Calculations on monoclinic Y2ScInN4 (space group P2/m) (under biaxial strain of -0.8% in the (001) plane) with DFT-PBEsol (remark: doubtful) yield an orientationally averaged electronic relative permittivity εr,∞ of 10.16 and a directionally averaged long-wavelength refractive index of 3.188.
With DFT-PBE, we obtain for zinc blende MgS an orientationally averaged electronic relative permittivity εr,∞ of 4.064, a directionally averaged long-wavelength refractive index of 2.016 and a Δn (ne − no) of 0.000. Experiment gives MgS (Fm-3m) a refractive index of 2.268 (at 589 nm, 298 K). Experiment gives MgS (rock salt, Fm-3m) an electronic permittivity of 5.1.
Calculations on orthorhombic Al4PAs2Sb (space group Pmm2) (under biaxial strain of +1% in the (001) plane) with DFT-PBEsol (remark: doubtful) yield an orientationally averaged electronic relative permittivity εr,∞ of 10.18 and a directionally averaged long-wavelength refractive index of 3.191.
Calculations on rutile MgF2 (space group P42/mnm) with DFT-PBEsol yield an orientationally averaged electronic relative permittivity εr,∞ of 2.031, a directionally averaged long-wavelength refractive index of 1.425 and a Δn (ne − no) of 0.014. Experimentally, it has an electronic permittivity of 1.91 (rutile), a refractive index of 1.38 (at 500 nm) and a size of the birefringence of 0.012 (single crystal, green light, optically positive).
Calculations on rock salt BaSe (space group Fm-3m) with DFT (LDA) yield an orientationally averaged electronic relative permittivity εr,∞ of 5.743, a directionally averaged long-wavelength refractive index of 2.397 and a Δn (ne − no) of 0.000. In experiments on it, the electronic permittivity is 4.9 (rock-salt) and the refractive index is 2.268 (cubic, at 589 nm, 298 K).
With DFT-PBE, we obtain for 3C-SiC (space group F-43m) an orientationally averaged electronic relative permittivity εr,∞ of 6.980, a directionally averaged long-wavelength refractive index of 2.642 and a Δn (ne − no) of 0.000. When SiC (F-43m) is measured, the electronic permittivity is 6.52 and the refractive index is 2.63 (3C (β), at 671 nm, approximate). When SiC (hexagonal (synthetic moissanite), P63mc) is measured, the size of the birefringence is 0.043 (single crystal, at 589 nm).
Calculations on ZrO2 (space group P42/nmc) (+3% uniaxial strain along [110]) with DFT-PBE yield an orientationally averaged electronic relative permittivity εr,∞ of 5.544 and a directionally averaged long-wavelength refractive index of 2.355. Experiment gives ZrO2 (tetragonal, P42/nmc) a refractive index of 2.05 (film, visible region, approximate). Experiment gives unstrained ZrO2 (tetragonal, P42/nmc) an electronic permittivity of 4.9 (orientation average).
With PBE+D3(BJ), we obtain for rhombohedral ordered In0.5Ga0.5S (space group R3m) (remark: doubtful) an orientationally averaged electronic relative permittivity εr,∞ of 6.996 and a directionally averaged long-wavelength refractive index of 2.645.